DFT results

tetragonal MgTaNbO6 in P-421m, -1.5% biaxial strain parallel to (100)
functional: SevenNet-l3i5+D3(BJ) (machine-learned potential)
E(ε) − E(0): 3.947 meV/atom
avg. in-plane stress (+ = tension): -3.618 GPa

monoclinic MgCdCu4Si2Se8 in Pm, -2% biaxial strain parallel to (001)
functional: CHGNet 0.3.0 (machine-learned potential)
mean atomic volume: 22.7 A^3/atom

tetragonal Ba3ZrPb2O9 in P4/mmm
functional: WC
remark: doubtful: it includes the strain energy of another functional's geometry
formation energy from the elements: -2.36 eV/atom

PdFe in R-3m
functional: revPBE
average DOS within approximately ±0.2 eV of the Fermi level: 0.821 states/eV per atom
Fermi velocity averaged over the Fermi surface: 3.973 10⁵ m/s
degree of spin polarisation around E_F: -67.21 %
maximum local spin moment: 2.916 μ_B
measured: PdFe (CuAuI type, P4/mmm): ordered moment = 2.85 μB (for Fe)

cubic tungsten triselenide (WSe3) in Pm-3m
functional: r2SCAN meta-GGA
mean atomic volume: 29.6 A^3/atom

1T-PtSe2 in P-3m1
functional: PBE+D3(BJ)
a: 3.773 Å
lattice parameter c: 4.810 Å
calculated density: 9.886 g/cm^3
mean nearest-neighbor separation: 2.526 Å
measured: a = 3.728, c = 5.081 Å (Cd(OH)2 type, 293 K, X-ray powder diffraction), density = 9.53 g/cm³

TiSSe, atomically thin sheet
functional: DFT (PBE)
electron affinity: 5.70 eV

orthorhombic magnesium germanium nitride in Pna21, -2.25% biaxial strain parallel to (001)
functional: DFT (PBE)
mean atomic volume: 11.7 A^3/atom

tetragonal NbTiCSi in P4/mmm
functional: MACE-MPA-0 (machine-learned potential)
lowest optical phonon frequency at Γ (imaginary shown as negative): 51.06 1/cm

trigonal InGaAl2P4 in P3m1
functional: HSE06 hybrid DFT
calculated energy band gap: 1.96 eV

rhombohedral yttrium monoaluminate (YAlO3) in R-3c, +1.5% strain applied along the [0001] axis
functional: PET-OMat-S (machine-learned potential)
E(ε) − E(0): 2.300 meV/atom
uniaxial normal stress (compression negative): 4.655 GPa

wurtzite GaP in P63mc, -1.2% uniaxial strain along [11-20]
functional: DFT (PBE)
mean atomic volume: 20.7 A^3/atom
measured: unstrained GaP (F-43m): volume = 20.24 Å³/atom (diffraction)